First-principles data

HSE06 hybrid DFT run on AuCu2 [Cmcm] finished: near-Fermi-level density of states (DOS, window half-width ≈ 0.4 eV) = 0.230 states/eV per atom
MACE-MPA-0 (machine-learned potential) run on ZnCdGa2O5 [R3m], (1,1) superlattice finished: volume = 12.2 Å^3/atom
HSE06 hybrid DFT run on BaMg2Sb2 [I4/mmm] finished: volume = 30.7 Å^3/atom; vs lab value: BaMg2Sb2 (P-3m1): volume = 31.92 Å³/atom (diffraction)
SCAN+rVV10 run on PbAt2, two-dimensional (2D) nanosheet finished: electron affinity = 3.87 eV
DFT (PBEsol) run on LaYCd6 [P4/mmm], 1 + 1 superlattice finished: near-Fermi-level density of states (DOS, window half-width ≈ 0.4 eV) = 0.370 states/eV per atom, Hill-averaged shear modulus GH = 24.73 GPa, Hill Young's modulus EH = 65.83 GPa, Poisson's ratio (Hill) = 0.331, isotropic aggregate VP = 3.465 km s⁻¹, transverse wave speed cT in a polycrystalline solid = 1.742 km s⁻¹
HSE06+D3(BJ) run on TaNbCSe2, sheet finished: calculated band-gap energy = 0.00 eV
DFT (PBEsol) run on VRu2Zn [Fm-3m] finished: near-Fermi-level density of states (DOS, window half-width ≈ 0.4 eV) = 0.821 states/eV per atom
DFT (PBEsol) run on MnSeTe, two-dimensional (2D) nanosheet, parallel bilayer, Se-on-Se stacking finished: magnetization M = 1.00 μB/atom
r2SCAN meta-GGA run on Ru3AsP [P3m1], 1 + 1 superlattice finished: volume = 14.5 Å^3/atom
BEEF-vdW run on In2Au4BiSb [Amm2], 1 + 1 superlattice finished: heat of formation = -0.10 eV/atom
MACE-MPA-0 (machine-learned potential) run on Ti8CoIr [P4/m], (1,1) superlattice finished: volume = 15.7 Å^3/atom
DFT (PBEsol) run on Li4Ag [I4/m] finished: near-Fermi-level density of states (DOS, window half-width ≈ 0.4 eV) = 0.380 states/eV per atom
PET-OMAD-S (machine-learned potential) run on ZrCuGeP [P4/nmm] finished: elastic constant C44 = 82.88 GPa, maximum phonon frequency at Γ (simulation cell) = 313.3 cm⁻¹, Poisson's ratio (Hill) = 0.248, isotropic aggregate VP = 5.829 km s⁻¹, transverse wave speed cT in a polycrystalline solid = 3.373 km s⁻¹, elastic-constant Debye temperature TD = 449.3 K
r2SCAN meta-GGA run on RbCuC2 [P4/mmm] finished: volume = 24.9 Å^3/atom; vs lab value: volume = 24.47 Å³/atom (diffraction)
DFT (PBEsol) run on K2BiSbS2Te2 [P21/m], (2,2) superlattice (remark: doubtful) finished: mh* (harmonic average over directions) = 0.892 mₑ
HSE06 hybrid DFT run on SrMg3Ag2 [P6/mmm] finished: near-Fermi-level density of states (DOS, window half-width ≈ 0.4 eV) = 0.427 states/eV per atom